First-principles data

DFT (r2SCAN) run on Al2 Ca1 Pt3 (P6/mmm, no. 191) finished: V/N = 17.6 Å3/atom
PET-OMat-S (machine-learned potential) run on Be3 S5 Zn2 (R3m, no. 160) finished: V/N = 16.7 Å3/atom
HSE12s run on Al1 O1 Sc2 (P6_3/mmc, no. 194) finished: V/N = 15.5 Å3/atom
r2SCAN+SOC run on Ag3 Sc2 Zr1 (P4/mmm, no. 123) finished: V/N = 19.9 Å3/atom
DFT (r2SCAN) run on Sn4CdS3Se2 (I4mm) finished: V/N = 25.5 Å3/atom
DFT (r2SCAN) run on Mg2Cd3S4Se (R3m), +0.75% biaxial strain in the (10-10) plane finished: V/N = 25.1 Å3/atom
BEEF-vdW run on Br1 S1 Sc1 (C2/m, no. 12) finished: V/N = 30.9 Å3/atom
DFT (PBEsol) run on Fe1 Mn2 Pb1 (P4/mmm, no. 123) finished: V/N = 14.5 Å3/atom
mBEEF run on As1 Pd1 Sr1 (I4_1md, no. 109) finished: V/N = 23.4 Å3/atom
DFT (r2SCAN) run on FeRh4Ge3 (P4/mmm) finished: V/N = 13.9 Å3/atom
rev-vdW-DF2 run on Ca1 Cl1 O1 (C2/m, no. 12) finished: V/N = 19.4 Å3/atom
mBEEF run on Nb1 Ti1 (Pm-3m, no. 221) finished: V/N = 17.0 Å3/atom
MACE-MPA-0 (machine-learned potential) run on Al1 Y1 Zn4 (P6/mmm, no. 191) finished: V/N = 17.7 Å3/atom
hybrid DFT (HSE06) run on Ba2 In1 (I4/mcm, no. 140) finished: V/N = 49.5 Å3/atom
rVV10 run on C3 Ge1 Hf3 Sn1 (Pmm2, no. 25) finished: V/N = 19.0 Å3/atom
DFT (r2SCAN) run on RuCo4Al5 (P4/mmm) finished: V/N = 11.7 Å3/atom
hybrid DFT (HSE06) run on In1 Sn1 (P4/mmm, no. 123), +2% uniaxial strain along [100] (remark: doubtful: the k-mesh, or the interpolation on it, may be too coarse) finished: V/N = 27.5 Å3/atom
PET-OMat-S (machine-learned potential) run on Pb7 Sn1 Te8 (P4/mmm, no. 123) finished: V/N = 35.2 Å3/atom
r2SCAN+D3(BJ) run on C2 Hg1 N2 S2 (P2_1/c, no. 14) finished: V/N = 19.2 Å3/atom [experimental value: C2 Hg1 N2 S2 (C2/m): volume 20.12 Å³/atom (diffraction)]
PBEsol+D3 run on ordered Sr0.5Ca0.5B2C2 (I422, no. 97) finished: V/N = 10.9 Å3/atom
r2SCAN+rVV10 run on Mo1 S1 Se1 (P2_1/m, no. 11) finished: V/N = 19.7 Å3/atom
SG4 run on Cd1 Cu1 La2 (Amm2, no. 38) finished: V/N = 26.3 Å3/atom
hybrid DFT (HSE06) run on Al1 C2 Mg1 W4 (P-6m2, no. 187) finished: V/N = 13.6 Å3/atom
DFT (r2SCAN) run on CsSbCl6 (R-3), +1.2% biaxial strain in the (0001) plane finished: V/N = 31.4 Å3/atom